* rhombohedral Na<sub>2</sub>TaNbO<sub>6</sub> (R-3): r2SCAN+rVV10 (remark: doubtful) effective mass of electrons 0.51 m_0
* orthorhombic TaTi<sub>2</sub>Si<sub>6</sub> (C222): r2SCAN cell volume per atom 14 Å³/atom
* rhombohedral LiNbF<sub>6</sub> (R-3): PBE cell volume per atom 15 Å³/atom
* rhombohedral Sb (R-3m): PBE+D3(BJ) cell volume per atom 30 Å³/atom [expt.: volume 30.21 Å³/atom (299 K, diffraction)]
* tetragonal LaAgOS (P4/nmm): PBE calculated minimum direct band gap 1.318 eV
* orthorhombic LiAuO (Fddd), -1.5% uniaxial strain along [100]: optB88-vdW (remark: doubtful: it relaxed to a cell whose proportions differ from the given one's by over 8%) cell volume per atom 13 Å³/atom
* tetragonal TlGaBi<sub>2</sub> (P4/mmm): PBE cell volume per atom 30 Å³/atom
* monoclinic Y<sub>5</sub>InN<sub>6</sub> (C2/m): PBEsol mass per unit volume 6.335 g/cm3, nearest-neighbor distance averaged over all atoms 2.387 Å, cell length a 5.916 Å, lattice parameter b 10.23 Å, unit-cell parameter c 5.913 Å, conventional unit cell angle β 109.6 °
* orthorhombic ordered W<sub>0.75</sub>Mo<sub>0.25</sub>O<sub>3</sub> (Pmm2), -3% biaxial strain in the (001) plane: PET-OMat-S (machine-learned potential) cell volume per atom 14 Å³/atom
* costibite (CoSbS), at 2.5 GPa: PBEsol cell length a 3.559 Å, lattice parameter b 4.758 Å, unit-cell parameter c 5.724 Å, mass per unit volume 7.288 g/cm3, nearest-neighbor distance averaged over all atoms 2.302 Å, shortest S nearest-neighbour distance 2.232 Å [expt.: CoSbS (Pmn21): a = 3.608, b = 4.873, c = 5.852 Å (diffraction, on the paper's own axes); CoSbS (costibite, Pmn21) at ambient pressure: density 6.89 g/cm³ (calculated from X-ray cell)]
* orthorhombic ordered Mg<sub>0.5</sub>Hg<sub>0.5</sub>F<sub>2</sub> (Cmmm), -1.6% biaxial strain in the (100) plane: PBE d<sub>max</sub> from Mg to its first coordination shell 2.061 Å, strain perpendicular to the (100) plane 0.966 %
* cubic perovskite CaHfO<sub>3</sub> (Pm-3m): GW (G₀W₀@LDA) calculated minimum direct band gap 5.958 eV